With DFT (r2SCAN), we obtain for monoclinic Mg1 O6 Os2 [C2/m, No. 12] a mean atomic volume of 10.6 A^3/atom.
Calculations on triclinic Cl7 Tl1 Yb1 Zn1 [P-1, No. 2] with DFT (r2SCAN) yield a mean atomic volume of 29.6 A^3/atom.
Calculations on monoclinic Bi2 Co1 Te5 [C2, No. 5] (non-spin-polarized) with r²SCAN+rVV10 yield a mean atomic volume of 30.8 A^3/atom.
Calculations on monoclinic Ge1 Pt3 Se5 [Cm, No. 8] with r²SCAN+rVV10 yield a mean atomic volume of 21.3 A^3/atom.
With DFT (r2SCAN), we obtain for rhombohedral N2 Sn1 Sr1 [R-3m, No. 166] a mean atomic volume of 14.4 A^3/atom.
With r²SCAN+rVV10, we obtain for Td-tungsten diselenide (non-spin-polarized) a mean atomic volume of 21.3 A^3/atom. In the lab, WSe2 (P63/mmc) shows a volume of 20.26 Å³/atom (diffraction).
Calculations on trigonal Mo1 Sn2 Te5 [P3, No. 143] with r²SCAN+rVV10 yield a mean atomic volume of 30.5 A^3/atom.
Calculations on orthorhombic magnesium tetraboride [Pnma, No. 62] with DFT (r2SCAN) yield a mean atomic volume of 8.9 A^3/atom. In experiments on MgB4 (Pnma), the volume is 9.04 Å³/atom (diffraction).